[DFT-HSE06] K2Cu3Ge5O14 (space group P-1), substitutional indium on the germanium site (In(Ge)) (site 3 of 3), site fraction 1/5 (remark: doubtful): calculated largest Eg near the Fermi energy = 1.217 eV
[PBEsol+D3(BJ)] InGa3Se4, substitutional aluminum on the gallium site (Al(Ga)) (site 3 of 3) in a sheet, site fraction 1/12: calculated largest Eg near the Fermi energy = 1.695 eV, calculated highest occupied to lowest unoccupied eigenvalue gap = 1.695 eV
[DFT-HSE06] Ga2Al10SiAs5Sb6 (space group Cm), distant pair: calculated largest Eg near the Fermi energy = 0.838 eV, calculated highest occupied to lowest unoccupied eigenvalue gap = 0.000 eV
[DFT-r2SCAN] Cs2RbAlCl6 (space group Fm-3m), neutral chlorine self-interstitial (Cl(i)), 30-site supercell: calculated largest Eg near the Fermi energy = 4.159 eV, calculated highest occupied to lowest unoccupied eigenvalue gap = 1.082 eV
[HISS] orthorhombic perovskite BaPbO3, substitutional phosphorus on the oxygen site (P(O)) (5-fold site), site fraction 1/18: calculated largest Eg near the Fermi energy = 0.694 eV, calculated highest occupied to lowest unoccupied eigenvalue gap = 0.694 eV, total spin moment per cell = 1 μ_B, largest local spin magnetic moment μ_spin = 0.579 μ_B
[DFT-HSE06] In4Ga3P3As4 (space group Cm), substitutional zinc on the indium site (Zn(In)) (next to 3 As and 1 P), site fraction 1/12 (remark: doubtful): calculated largest Eg near the Fermi energy = 0.634 eV
[DD-PBE0] 8H-SiC (space group P63mc), Fe substituting for Si (site 1 of 4), 12.5% Fe: calculated largest Eg near the Fermi energy = 0.958 eV, calculated highest occupied to lowest unoccupied eigenvalue gap = 0.958 eV [lab value: undoped SiC (8-layer polytype, P63mc): band gap = 2.8 eV (optical)]
[mTASK] MgIn2HfO6 (space group R3), neutral magnesium on the indium site (Mg(In)) (site 1 of 2), 40-site supercell: calculated largest Eg near the Fermi energy = 4.503 eV, calculated highest occupied to lowest unoccupied eigenvalue gap = 0.000 eV
[HISS] H2HgNCl (space group Pmma): calculated largest Eg near the Fermi energy = 4.342 eV, calculated highest occupied to lowest unoccupied eigenvalue gap = 4.342 eV
[vdW-DF2] kagome-staircase Ni3V2O8: calculated largest Eg near the Fermi energy = 0.752 eV, calculated highest occupied to lowest unoccupied eigenvalue gap = 0.752 eV [lab value: band gap = 2.29 eV (Kagome staircase, single crystal, 300 K, optical absorption)]
[DFT-HSE06] InCuFe2Se4 (space group I-42m): calculated largest Eg near the Fermi energy = 1.805 eV, calculated highest occupied to lowest unoccupied eigenvalue gap = 1.805 eV, largest local spin magnetic moment μ_spin = 3.563 μ_B
[B3LYP] InGa2P2Sb (space group Cm), neutral phosphorus on the indium site (P(In)), 36-site supercell: calculated largest Eg near the Fermi energy = 1.089 eV, calculated highest occupied to lowest unoccupied eigenvalue gap = 1.089 eV